First-principles data

| Formula | Space group | System | Method | Result | measured |
|---|---|---|---|---|---|
| AgAlGeS4 | I-4 | +2% axial strain in the [001] direction | PBEsol | lattice constant a 5.542 Å; lattice constant c 10.01 Å; density 3.627 g/cm³; mean distance to the nearest neighbour 2.283 Å; shortest distance from S to its first shell of neighbours 2.243 Å; longest distance from S to its first shell of neighbours 2.490 Å | - |
| Cu9In2Ge | P4/mmm | +2% biaxial strain in the (110) plane | r2SCAN | lattice constant a 3.778 Å; lattice constant c 11.47 Å; density 8.870 g/cm³; mean distance to the nearest neighbour 2.608 Å; shortest distance from In to its first shell of neighbours 2.624 Å; longest distance from In to its first shell of neighbours 2.748 Å | - |
| C14H4Te12 | P-1 | - | HSE06+D3 | lattice constant a 7.031 Å; lattice constant b 6.950 Å; lattice constant c 14.12 Å; density 4.319 g/cm³; mean distance to the nearest neighbour 1.571 Å; shortest distance from Te to its first shell of neighbours 2.087 Å | - |
| Ca2CoTeO6 | P21/c | without spin polarization | r2SCAN | lattice constant a 5.394 Å; lattice constant b 5.498 Å; lattice constant c 9.343 Å; density 5.294 g/cm³; mean distance to the nearest neighbour 2.044 Å | Ca2CoTeO6 (P21/c): a = 5.457 Å (295 K, X-ray and neutron powder diffraction, on the paper's own axes) |
| NiAgSn2 | P21/m | - | PBEsol | lattice constant a 5.480 Å; lattice constant b 4.060 Å; lattice constant c 7.189 Å; density 9.018 g/cm³; mean distance to the nearest neighbour 2.670 Å; β of the conventional cell 111.6 ° | - |
| In5N3As2 | I4/mmm | pressurized to 6 GPa | r2SCAN | lattice constant a 3.555 Å; lattice constant c 26.20 Å; density 7.680 g/cm³; mean distance to the nearest neighbour 2.314 Å; shortest distance from N to its first shell of neighbours 2.170 Å; longest distance from N to its first shell of neighbours 2.514 Å | - |
| NaLiGeTeO6 | R3 | biaxially strained by -1% in the (0001) plane | HSE06 | lattice constant a 5.007 Å; lattice constant c 16.08 Å; density 4.653 g/cm³; mean distance to the nearest neighbour 1.929 Å; shortest distance from Li to its first shell of neighbours 1.921 Å; longest distance from Li to its first shell of neighbours 1.921 Å | - |
| Y2FeCoGe4 | C2 | biaxially strained by +2.25% in the (001) plane | r2SCAN | lattice constant a 9.447 Å; lattice constant b 16.84 Å; lattice constant c 5.721 Å; density 6.721 g/cm³; mean distance to the nearest neighbour 2.492 Å; shortest distance from Fe to its first shell of neighbours 2.265 Å | - |